DFT results

Task: estimate the r²SCAN+D3(BJ) result for ordered SiS1.5Se0.5 in No. 2 (P-1-ordered, unlike-pair fraction 50%).
Answer: hole mass (harmonic mean over directions) 1.434 m_e and energy relative to the Cm order 0.150 meV/atom

Q: What does RPA@r²SCAN give for MoTaSi2C4 in No. 156 (P3m1-ordered, unlike-pair fraction 40%)?
A: The energy relative to the P3m1 order with 20% unlike pairs is 112.1 meV/atom.

Q: What does DFT (r2SCAN) give for Zr2PdCu in P4/mmm?
A: The formation energy is -0.36 eV/atom.

Task: estimate the PET-MAD-S 1.6+D3(BJ) (machine-learned potential) result for C10H14MgN4O8 in No. 2 (at 1 GPa).
Answer: volume 8.6 Å³/atom
Experimentally, C10H14MgN4O8 (P-1) at ambient pressure has a volume of 9.69 Å³/atom (293 K, diffraction).